LiNaNb₂Se₆ [Pmm2] was studied in DFT (r2SCAN) (remark: without LO-TO splitting), where its highest zone-center phonon frequency equals 364 cm⁻¹.
Within MACE-MPA-0 (machine-learned potential), Li₂ZnSiS₂Se₂ [C2] (remark: without LO-TO splitting) is found to have a highest zone-center phonon frequency of 474 cm⁻¹.
davemaoite (CaSiO₃) [Pm-3m] (+2% uniaxial deformation along [001], cell otherwise fixed) was studied in rigid-ion Morse (force field) (remark: without LO-TO splitting), where its highest zone-center phonon frequency equals 813 cm⁻¹.
Within SevenNet-0 (machine-learned potential), Cr2Ge2STe3 [R3m] (remark: doubtful: it relaxed to a cell whose proportions differ from the given one's by over 8%; without LO-TO splitting) is found to have a highest zone-center phonon frequency of 218 cm⁻¹.
Experiment gives SiS2 (bulk chain structure of edge-sharing tetrahedra, Ibam) a highest zone-centre phonon of 630 cm⁻¹ (Raman). Within SevenNet-0+D3(BJ) (machine-learned potential), CdI2-type SiS₂ (remark: without LO-TO splitting) is found to have a highest zone-center phonon frequency of 537 cm⁻¹.
K4ZnSb2 [R-3m] was studied in PET-MAD-S 1.6 (machine-learned potential) (remark: without LO-TO splitting), where its highest zone-center phonon frequency equals 294 cm⁻¹.
Within PET-MAD-S 1.6 (machine-learned potential), IrRhCuSi [F-43m] (remark: without LO-TO splitting) is found to have a highest zone-center phonon frequency of 256 cm⁻¹.
Na3As-type K3As [P63/mmc] was studied in DFT (PBEsol) (remark: without LO-TO splitting), where its highest zone-center phonon frequency equals 140 cm⁻¹.
FrTl2NbS4 [I-42m] (+0.8% uniaxial strain along [110]) was studied in DFT (r2SCAN) (remark: without LO-TO splitting), where its highest zone-center phonon frequency equals 418 cm⁻¹.
Within hybrid DFT (HSE06), ZrIrZnIn [F-43m] (-1% axial strain in the [110] direction) (remark: doubtful: differences from other cells or methods may come from unequal k-meshes, smearings or other settings; without LO-TO splitting) is found to have a highest zone-center phonon frequency of 203 cm⁻¹.
V4NiPd [Cmmm] (-1.5% biaxial strain in the (001) plane) was studied in DFT (r2SCAN) (remark: without LO-TO splitting), where its highest zone-center phonon frequency equals 321 cm⁻¹.
Within hybrid DFT (HSE06), SrTaPt [P4/nmm] (remark: without LO-TO splitting) is found to have a highest zone-center phonon frequency of 186 cm⁻¹.
Within DFT (PBEsol), Ti₂BC [Amm2] (remark: without LO-TO splitting) is found to have a highest zone-center phonon frequency of 691 cm⁻¹.
Within hybrid DFT (HSE06), Sr₂Bi₂O₂Te₃ [C2/m] (remark: without LO-TO splitting) is found to have a highest zone-center phonon frequency of 524 cm⁻¹.
Within SevenNet-0 (machine-learned potential), In4NPAs2 [R3m] (-2% uniaxial strain along [1-100]) (remark: without LO-TO splitting) is found to have a highest zone-center phonon frequency of 456 cm⁻¹.
Within MACE-MPA-0 (machine-learned potential), Fe₂P₂O₇ [C2/m] (remark: doubtful: it relaxed to a cell whose proportions differ from the given one's by over 8%; without LO-TO splitting) is found to have a highest zone-center phonon frequency of 1041 cm⁻¹.
Within DFT (r2SCAN), Ti6N [P-31m] (+0.5% biaxial strain in the (0001) plane) (remark: without LO-TO splitting) is found to have a highest zone-center phonon frequency of 549 cm⁻¹.
Hf₂TiSe₄Te₂ [P3m1] (under +4.5% shear between [11-20] and [0001]) was studied in r2SCAN+D3(BJ) (remark: without LO-TO splitting), where its highest zone-center phonon frequency equals 286 cm⁻¹.
Within PET-OMAD-S (machine-learned potential), Y2SnS [R-3m] (remark: without LO-TO splitting) is found to have a highest zone-center phonon frequency of 307 cm⁻¹.
Sn₂GeSi₉ [P3m1] was studied in PET-MAD-S 1.6 (machine-learned potential) (remark: without LO-TO splitting), where its highest zone-center phonon frequency equals 484 cm⁻¹.
Within r2SCAN+D4, Ba₂OPo [P4/nmm] (remark: without LO-TO splitting) is found to have a highest zone-center phonon frequency of 363 cm⁻¹.
Experimentally, unstrained SiO2 (rutile (stishovite), P42/mnm) has a highest zone-centre phonon of 967 cm⁻¹ (Raman scattering). β-cristobalite SiO2 [I-42d] (+1.5% shear strain between [110] and [001]) was studied in DFT (PBEsol) (remark: without LO-TO splitting), where its highest zone-center phonon frequency equals 1104 cm⁻¹.
Within PET-OMat-S (machine-learned potential), K2BeGeCl6 [R3] (remark: without LO-TO splitting) is found to have a highest zone-center phonon frequency of 707 cm⁻¹.
TiN [P-6m2] was studied in DFT (PBEsol) (remark: without LO-TO splitting), where its highest zone-center phonon frequency equals 525 cm⁻¹.